Simulation summary

- InAlCd₄Sr₂Si₂ in C2, P = 0.5 GPa: r2SCAN meta-GGA volume 23.7 Å3/atom
- ScTi2InC in P4/mmm: HSE06 hybrid DFT volume 16.1 Å3/atom
- CrGeSTe in R-3m: DFT (PBEsol) volume 20.2 Å3/atom
- Cd₂CaO₃ in P-3m1: DFT (PBEsol) volume 13.1 Å3/atom
- HfRhPtGa in I-4m2: optB86b-vdW volume 15.7 Å3/atom
- MgScWO4 in Imma: HSE06 hybrid DFT volume 11.3 Å3/atom
- BiInO₂ in P6₃/mmc: rev-vdW-DF2 volume 17.1 Å3/atom
- L21 FeCo₂Si, (001) plane strained biaxially by +1.5%: HSE06 hybrid DFT volume 11.3 Å3/atom
- BiAsO₄ in I4₁/a, (110) plane strained biaxially by -1.5%: r²SCAN+D3(BJ)-ATM volume 12.4 Å3/atom; vs lab value: unstrained BiAsO4 (I41/a): volume 12.58 Å³/atom (diffraction)
- MoNbN in P4/nmm, (001) plane strained biaxially by +2%: BLYP volume 13.4 Å3/atom
- LaH₂Br in R-3m, P = 6 GPa: PET-MAD-S 1.6+D3(BJ) (machine-learned potential) volume 16.4 Å3/atom
- AuIn in I41/amd: MS0 volume 19.5 Å3/atom
- NbTaTiC₃ in P4mm: r²SCAN+rVV10 volume 10.9 Å3/atom
- W₃V₂C₂N₃ in P-6m2: SCAN volume 9.7 Å3/atom
- ThAgLiRb₂O₄ in Cm: HSE12 volume 17.8 Å3/atom
- Bi₂BaS₂O₄ in C2: PBEsol+D3(BJ) volume 19.9 Å3/atom
- BCl₃ in P6₃/m, P = 2 GPa: HSE06+D3 volume 23.0 Å3/atom; vs lab value: BCl3 (P63/m) at ambient pressure: volume 26.21 Å³/atom (diffraction)
- BaGe₃Si in I4mm: PET-MAD-S 1.6 (machine-learned potential) (remark: doubtful: it relaxed to a cell whose proportions differ from the given one's by over 8%) volume 22.9 Å3/atom
- ZnZrSc in P4/nmm: SevenNet-l3i5 (machine-learned potential) volume 20.7 Å3/atom
- K2Pd2PtTe4 in C2/m: r²SCAN+rVV10+SOC volume 29.4 Å3/atom
- ZrSr₆O₈ in Fm-3m: r2SCAN meta-GGA volume 17.4 Å3/atom
- Ga₆N₄PAs in P3m1: r2SCAN meta-GGA volume 14.3 Å3/atom
- W₂SrBaO₈ in I-4: WC volume 15.5 Å3/atom
- SnS₂ in R-3m, (0001) plane strained biaxially by +1.6%: r²SCAN+D3(BJ) volume 23.5 Å3/atom